Q: What does BEEF-vdW give for MgFePd₆ [I4mm] (remark: doubtful: it includes the strain energy of another functional's geometry)?
A: The formation energy is -0.27 eV/atom.

Q: What does HSE06+D3 give for dimorphite (tetraarsenic trisulfide) [Pnma] (at p = 0.5 GPa)?
A: The volume is 26.8 Å³/atom.
Measurements on As4S3 (Pnma) at ambient pressure find a volume of 26.08 Å³/atom (diffraction).

Task: estimate the AK13 result for CaIrO3-type magnesium metasilicate (+2.4% strain along the [100] axis, no transverse cell relaxation) (remark: doubtful).
Answer: hole mass (harmonic mean over directions) 1.805 m_e

Task: estimate the PBEsol+DMFT result for Mn5P3 [I4/mcm].
Answer: calculated band gap 0.00 eV

Q: What does r2SCAN+D3(BJ) give for CTe2 [Pbcn] (-1.6% biaxial strain in the (001) plane)?
A: The hole mass (harmonic mean over directions) is 0.347 m_e, the energy relative to the unstrained cell is 0.826 meV/atom and the mean in-plane stress, positive in tension is -0.245 GPa.

Task: estimate the r²SCAN result for LaNiRuSn₂ [P4/nmm].
Answer: formation energy -0.54 eV/atom

Task: estimate the PBEsol result for FrMnBi [P4/nmm].
Answer: formation energy 0.02 eV/atom

Q: What does r²SCAN give for Cr3Ge [P63/mmc]?
A: The volume is 12.1 Å³/atom.